DFT results

Crystal, Space group, System, Functional, Result, measured
TiNb, "Cmmm, No. 65", -, PET-OMat-S (machine-learned potential), bulk modulus B 128 GPa, -
ordered Nb0.5Ta0.5C, "P4/mmm, No. 123", -, PET-OMat-S (machine-learned potential), bulk modulus B 300 GPa, -
NiCo2Si, Fm-3m, -, DFT (LDA), magnetization M 0.3 Bohr magnetons per atom, -
rock-salt KF, -, [001] axis strained uniaxially by -1%, DFT-PBEsol, minimum optical phonon frequency ω_min at the Γ point (imaginary modes negative) 179.6 cm⁻¹; average ε∞ 2.024; directionally averaged long-wavelength refractive index 1.423; optical anisotropy Δn (ne − no) 0.004, "unstrained KF (Fm-3m): electronic permittivity = 1.85 (square of refractive index), refractive index = 1.355 (long-wavelength limit, n infinity)"
NaPt3Al, "P6/mmm, No. 191", -, DFT-PBE, a-axis length 5.512 Å; c-axis length 6.669 Å; density 12.02 g/cm3; average distance from each atom to its closest neighbor 2.626 Å; min. Pt–1NN distance 2.497 Å; largest Pt–ligand distance in the first coordination shell 2.497 Å, -
Li4CaCdSi2, "R-3m, No. 166", -, DFT-PBEsol, cell volume per atom 17 Å3/atom, -
zuktamrurite (FeP2), -, -, DFT-PBEsol, largest Fe–ligand distance in the first coordination shell 2.230 Å, -
trigonal Se, "P3221, No. 154", -, DFT-HSE06, computed lowest direct bandgap 1.808 eV, smallest direct gap = 1.95 eV (at an unstated temperature)
β-GeTe, -, -, B3PW91, computed Eg 1.1 eV, GeTe (amorphous): optical gap = 0.7 eV (amorphous)
Cu, "Fm-3m, No. 225", -, DFT-PBE, D(E) averaged from about 0.4 eV below to about 0.4 eV above EF 0.318 states/eV per atom; max. Γ phonon freq. (computed cell) 238.2 cm⁻¹, -
Li2NbOsS6, "R-3, No. 148", -, DFT-PBEsol, a-axis length 6.111 Å; c-axis length 15.85 Å; density 4.755 g/cm3; average distance from each atom to its closest neighbor 2.360 Å; min. Nb–1NN distance 2.419 Å; largest Nb–ligand distance in the first coordination shell 2.419 Å, -
rutile TiO2, -, +3.6% (001) biaxial strain, SevenNet-0 (machine-learned potential), cell volume per atom 11 Å3/atom, unstrained TiO2 (P42/mnm): volume = 10.38 Å³/atom (diffraction)